Calculated properties

[optB88-vdW] ScIn2AlN4 [R3m], Ge dopant on an Al site (Ge_{Al}), sublattice concentration 1/4: computed widest gap in the density of states around EF = 0.601 eV, computed gap between the highest occupied and lowest unoccupied levels = 0.000 eV
[PBEsol] rock-salt GaN [Fm-3m], B substituting for Ga, 1 in 27: computed widest gap in the density of states around EF = 0.781 eV, computed gap between the highest occupied and lowest unoccupied levels = 0.781 eV [expt.: undoped GaN (2H, P63mc): band gap 3.39 eV (direct)]
[LDA] zero-dimensional perovskite tetracesium lead hexabromide [R-3c], In dopant on a Pb site (In_{Pb}), sublattice concentration 1/4: computed widest gap in the density of states around EF = 2.079 eV, computed gap between the highest occupied and lowest unoccupied levels = 0.200 eV [expt.: undoped Cs4PbBr6 (R-3c): optical gap 3.9 eV (Pb2+ A-band transition energy)]
[HSE06] Mg2AgInS4 [I-42m], Bi dopant on a S site (Bi_{S}), 5% Bi-doped: computed widest gap in the density of states around EF = 1.183 eV, computed gap between the highest occupied and lowest unoccupied levels = 1.183 eV, net spin magnetization integrated over the cell = 1 μ_B, maximum local spin moment = 0.337 μ_B
[AK13] stannite Cu2ZnSiTe4 [I-42m]: computed widest gap in the density of states around EF = 0.781 eV, computed gap between the highest occupied and lowest unoccupied levels = 0.781 eV [expt.: band gap 1.47 eV (stannite, 300 K, direct)]
[HSE06+D3] gamma-H4NI, Te dopant on an I site (Te_{I}), sublattice concentration 1/8: computed widest gap in the density of states around EF = 2.410 eV, computed gap between the highest occupied and lowest unoccupied levels = 1.262 eV, net spin magnetization integrated over the cell = 1 μ_B, maximum local spin moment = 0.567 μ_B
[r2SCAN+rVV10] Ge3Zr2TiO9 [P3], B dopant on a Ge site (B_{Ge}) (site 2 of 3), sublattice concentration 1/9: computed widest gap in the density of states around EF = 2.076 eV, computed gap between the highest occupied and lowest unoccupied levels = 0.152 eV
[HSE06] Ba3Cr2S6 [R-3c], As dopant on a S site (As_{S}), sublattice concentration 1/24 (remark: not the ground state): computed widest gap in the density of states around EF = 1.296 eV, computed gap between the highest occupied and lowest unoccupied levels = 1.296 eV, net spin magnetization integrated over the cell = 23 μ_B, maximum local spin moment = 3.162 μ_B
[PBEsol] TlCu2TaS4 [Pm] (remark: doubtful: it relaxed to a cell whose proportions differ from the given one's by over 8%): computed widest gap in the density of states around EF = 1.617 eV, computed gap between the highest occupied and lowest unoccupied levels = 1.617 eV
[HSE06] Sn3PtSSe7 [P1]: computed widest gap in the density of states around EF = 0.834 eV, computed gap between the highest occupied and lowest unoccupied levels = 0.834 eV
[N12-SX] CaNi4O8 [R-3m], P dopant on an O site (P_{O}) (site 2 of 2), 12.5% P-doped (remark: doubtful: the cells may differ in a second way, such as a distortion that only some of them made, so their differences needn't come from the stated change): computed widest gap in the density of states around EF = 1.869 eV, computed gap between the highest occupied and lowest unoccupied levels = 1.869 eV, maximum local spin moment = 0.742 μ_B
[HSE06] lithium zinc phosphate (LiZnPO4) [I-4], As dopant on a P site (As_{P}), sublattice concentration 1/5: computed widest gap in the density of states around EF = 5.876 eV, computed gap between the highest occupied and lowest unoccupied levels = 5.876 eV
[r²SCAN] HfV2MoO10 [Pmn2_1], Zr dopant on a Hf site (Zr_{Hf}), sublattice concentration 1/4: computed widest gap in the density of states around EF = 2.391 eV, computed gap between the highest occupied and lowest unoccupied levels = 2.391 eV
[HISS] CoAl2S4 [I41/amd] (remark: not the ground state): computed widest gap in the density of states around EF = 2.771 eV, computed gap between the highest occupied and lowest unoccupied levels = 2.771 eV, maximum local spin moment = 2.615 μ_B
[HISS] Pb2SeO4F2 [C2/c], N dopant on an O site (N_{O}) (site 1 of 2), sublattice concentration 1/16: computed widest gap in the density of states around EF = 3.380 eV, computed gap between the highest occupied and lowest unoccupied levels = 3.380 eV, net spin magnetization integrated over the cell = 1 μ_B, maximum local spin moment = 0.672 μ_B
[HSE06] CdZnSiGeAs4 [I-4], Bi dopant on a Ge site (Bi_{Ge}), sublattice concentration 1/5: computed widest gap in the density of states around EF = 0.812 eV, computed gap between the highest occupied and lowest unoccupied levels = 0.000 eV
[WC] NaAuS2O8 [P2_1/c], neutral S-on-Au antisite defect (S_{Au}), 48-atom simulation cell: computed widest gap in the density of states around EF = 2.540 eV, computed gap between the highest occupied and lowest unoccupied levels = 0.843 eV
[LAK] Be2SeTe [P-4m2]: computed widest gap in the density of states around EF = 2.580 eV, computed gap between the highest occupied and lowest unoccupied levels = 2.580 eV
[LDA] In6P5As [P-4m2]: computed widest gap in the density of states around EF = 0.471 eV, computed gap between the highest occupied and lowest unoccupied levels = 0.471 eV
[evGW0@r2SCAN] InNH5OF4 [P-1]: computed widest gap in the density of states around EF = 9.098 eV, computed gap between the highest occupied and lowest unoccupied levels = 9.098 eV
[HSE06+D3(BJ)] Sn2Pt2S5Se3 [P3m1], Al dopant on a Pt site (Al_{Pt}) (next to 6 S), sublattice concentration 1/6: computed widest gap in the density of states around EF = 0.601 eV, computed gap between the highest occupied and lowest unoccupied levels = 0.000 eV
[r²SCAN] Li2AgTlCl6 [R3], Sn dopant on a Tl site (Sn_{Tl}), sublattice concentration 1/4: computed widest gap in the density of states around EF = 2.666 eV, computed gap between the highest occupied and lowest unoccupied levels = 0.000 eV
[HSE06] RbAgO2 [C2/c]: computed widest gap in the density of states around EF = 2.966 eV, computed gap between the highest occupied and lowest unoccupied levels = 2.966 eV
[LC-ωPBE] H2CuSe2O6 [P21/c], Li substituting for Cu, 1 in 4 (remark: not the ground state; doubtful): computed widest gap in the density of states around EF = 5.305 eV